| Formula | Symmetry | Case | Functional | Remark | Calculated energy gap [eV] | measured |
|---|---|---|---|---|---|---|
| In₅As₂P₂Sb | P1 | P1-type order, 56% pairs of dissimilar atoms | hybrid DFT (HSE06) | - | 0.70 | - |
| CdWSe₄ | P2/c | - | hybrid DFT (HSE06) | - | 0.00 | - |
| magnesium monosulfide (MgS) | P6₃mc | - | DFT (LDA) | - | 3.07 | - |
| Mn₃Fe₂Ni₂ | Imm2 | at a pressure of 15 GPa | DFT (r2SCAN) | doubtful | 0.00 | - |
| BeMg₃SeTe₃ | Amm2 | - | HSE12s | - | 2.93 | - |
| diindium trisulfide (In₂S₃) | Cc | uniaxial strain ∥ [010]: -4.5%, transverse dimensions constant | CAM-B3LYP | - | 5.42 | unstrained In2S3 (β, I41/amd): band gap = 2.0 eV (direct) |
| SrAl₂ | P6/mmm | in the SrGa₂ lattice | DFT-PBEsol | - | 0.00 | - |
| cadmium metatitanate (CdTiO₃) | Pnma | uniaxial strain ∥ [001]: +1.6%, transverse dimensions constant | evGW0@r²SCAN | - | 3.79 | unstrained CdTiO3 (Pnma): band gap = 2.8 eV (powder, diffuse reflectance) |
| ZnSc2GeN4 | I-42m | on the lattice of ZnIn2GeN4 | B1WC | - | 3.21 | - |
| Lu₃PBi₂ | P3̄m1 | in the Y₃PBi₂ lattice | DFT (r2SCAN) | - | 0.00 | - |
| C₁₂H₁₂Br₄CuN₂ | P1̄ | - | HSE06+D3(BJ) | doubtful: a missing or small moment may come from starting with too little spin, or none | 0.00 | - |
| NaInHfF₆ | P312 | +3% biaxial (101̄0) strain at constant perpendicular cell length | hybrid DFT (HSE06) | - | 5.75 | - |
| V₂RuNi₂Si₄ | P3m1 | - | PBEsol+SOC | - | 0.00 | - |
| Cd₂PbSe₂Te | P3m1 | - | HSEsol | - | 1.29 | - |
| Na₃SbTe₄ | I4̄3m | - | PBEsol+D3(BJ) | - | 0.00 | - |
| α-Ta₃Ge | - | biaxial ε_∥ = +1.5%, (001) plane | BEEF-vdW | - | 0.00 | unstrained Ta3Ge (A15 (Cr3Si type), Pm-3n): band gap = 0 eV (a metal, no gap) |
| Ag6Pd | R-3 | - | LDA (VWN) | - | 0.00 | - |
| Hf₃NbRh₁₂ | Im3̄m | at a pressure of 4 GPa | DFT (r2SCAN) | - | 0.00 | - |
| Fe₃Co₂Pt | P3̄m1 | - | DFT (r2SCAN) | - | 0.00 | - |
| Au₈In₂SnPbSb₄ | Cmmm | - | HSEsol+SOC | - | 0.00 | - |
| Sc₆N | P3̄1m | - | DFT-PBEsol | - | 0.00 | - |
| InGaSb₂ | P4/mmm | - | DFT (LDA) | - | 0.00 | Ga0.5In0.5Sb (alloy, F-43m): band gap = 0.34 eV |
| Sc₃CoAg₂ | Cmmm | biaxial ε_∥ = +1.2%, (001) plane | r²SCAN+rVV10 | - | 0.00 | - |
| LaMnNP | P4/nmm | biaxial ε_∥ = +3%, (001) plane | N12-SX | - | 0.00 | - |